First-principles data

DFT (r2SCAN) predicts that Bi3FeO6 (space group Cmc21) has a maximum on-site magnetic moment of 3.59 Bohr magnetons, a saturation magnetisation μ_0M_s of 0.00 T and an energy advantage of parallel spin alignment over the best alternative arrangement of -6 meV per magnetic atom.
DFT (r2SCAN) predicts that the Ti4Rh3 (14-50) surface (space group R-3) has a surface energy per unit area of 1.92 J m-2.
DFT (PBEsol) gives YSc2Mg2 (space group I4/mmm) a bulk modulus B_0 of 48 GPa.
HSE06, as a correction to r²SCAN predicts that the M-SmTaO4 (010) surface (remark: 4f levels left out) has an E_vac − E_C (HSE06) of 2.67 eV and a HSE06 ionization potential of 8.35 eV.
DFT (r2SCAN) predicts that TiRuO4 (space group Cmmm) has a net spin moment of 0.00 Bohr magnetons per atom.
DFT (r2SCAN) predicts that ScCoGe (space group Pnma) (elements: metals) has a lowest antisite pair formation energy of 2.58 eV.
band alignment in G0W0 (on r²SCAN's bands) gives the Lu2O2S (01-11) surface (space group P-3m1) a G₀W₀ ionisation potential (IP) of 6.83 eV and a G0W0 electron affinity of the most stable surface of 2.07 eV.
DFT (r2SCAN) predicts that Nb5In (space group C2/m) has a ΔE_f of 0.01 eV/atom.
hybrid DFT (HSE06) predicts that SnSi23Se48 (space group C2) has a calculated E_gap of 2.30 eV.
RPBE gives Ta4InC2 (space group Cmcm) a hydrogen adsorption energy calculated with the RPBE functional of -0.96 eV.
DFT (r2SCAN) gives CuPSe (space group Pnma) a modulus of rigidity of 28 GPa and an elastic modulus of 75 GPa.
the study of a defect (r²SCAN, against HSE06's band edges, with one trapped carrier's self-interaction removed) predicts that Ag on the Mg site (Ag_Mg) in Mg2PN3 (space group Cmc21) has a ΔE_f of the defect at midgap under optimal growth conditions for its formation of 1.89 eV.
hybrid DFT (HSE06) predicts that Sr10O(PO4)6 (space group P3) has a calculated E_gap of 4.26 eV.
hybrid DFT (HSE06) predicts that In6S7 (space group P21/m) has a calculated minimum direct band gap of 0.69 eV and a calculated band-gap energy (incl. SOC) of 0.69 eV. As measured, it has a band gap of 0.64 eV (single crystal, electrical conductivity and Hall coefficient against temperature).
the study of a defect (r²SCAN, against HSE06's band edges) gives Ge on Y's site in YSc3O6 (space group Ia-3) a ΔE_f of the defect at midgap under optimal growth conditions for its formation of 0.21 eV.
DFT (r2SCAN) predicts that the HfNb3 (013) surface (space group Immm) has a work function φ of 3.64 eV.